Calculated properties

PBEsol predicts that Bi2SrLi4 (R-3m) has a volume per atom of 23.8 Å^3/atom.
PET-MAD-S 1.6 (machine-learned potential) gives Mg4CdZnO6 (P2/m) a volume per atom of 10.0 Å^3/atom.
PET-MAD-S 1.6+D3(BJ) (machine-learned potential) gives RuHfI4Br2 (C2/m) a volume per atom of 32.9 Å^3/atom.
r2SCAN gives Ca2SeTe (P4/mmm) a volume per atom of 29.6 Å^3/atom.
r2SCAN predicts that Ru2LaSiAs (I4mm) (under biaxial strain of -0.5% in the (001) plane) has a volume per atom of 18.1 Å^3/atom.
r2SCAN predicts that HgCd3STe3 (P3m1) has a volume per atom of 32.7 Å^3/atom.
PBEsol predicts that Cd4ZnSeTe4 (R3m) has a volume per atom of 31.6 Å^3/atom.
r2SCAN-L predicts that Ni2Pt (Cmcm) has a volume per atom of 12.5 Å^3/atom.
r2SCAN predicts that NiRh3 (P-6m2) (remark: not the ground state; doubtful) has a volume per atom of 13.1 Å^3/atom.
PET-OMAD-S (machine-learned potential) predicts that SnMg4S5 (Immm) has a volume per atom of 18.7 Å^3/atom.
PBEsol predicts that Sn2Zn3SiP6 (C2) has a volume per atom of 21.0 Å^3/atom.
MACE-MPA-0 (machine-learned potential) predicts that HgTe (mercury(II) telluride) (F-43m) (under biaxial strain of -1.5% in the (001) plane) has a volume per atom of 36.7 Å^3/atom. Measurements on unstrained HgTe (F-43m) find a volume of 33.85 Å³/atom (diffraction).
LDA predicts that C2BiO3 (C2/m) (remark: doubtful: it relaxed to a cell whose proportions differ from the given one's by over 8%) has a volume per atom of 13.2 Å^3/atom.
SCAN+rVV10 gives In3Rh2 (P-3m1) a volume per atom of 18.8 Å^3/atom.
HISS gives MgHg4Se4Te (Imm2) a volume per atom of 29.5 Å^3/atom.
r2SCAN gives Cs3TaS2Po2 (Fmm2) a volume per atom of 45.9 Å^3/atom.
MACE-MPA-0 (machine-learned potential) predicts that CdAu2GeSe2S2 (P1) has a volume per atom of 26.5 Å^3/atom.
r2SCAN predicts that AuPtPd2 (P4/mmm) has a volume per atom of 15.7 Å^3/atom.
PET-OMat-S (machine-learned potential) gives Ta6Ge2P (P-62m) a volume per atom of 16.6 Å^3/atom.
r2SCAN gives Li2BeSiTe4 (I-4) a volume per atom of 27.6 Å^3/atom.
LDA predicts that CaO2 (calcium dioxide) (Cmcm) (remark: doubtful: it relaxed to a cell whose proportions differ from the given one's by over 8%) has a volume per atom of 13.0 Å^3/atom.
HSE06 predicts that Nb4Ru (Fmmm) has a volume per atom of 16.9 Å^3/atom.
r2SCAN predicts that Zn2Sr3Ba3 (Immm) has a volume per atom of 45.3 Å^3/atom.
HSE06 predicts that ZnYCa (Cm) has a volume per atom of 28.9 Å^3/atom.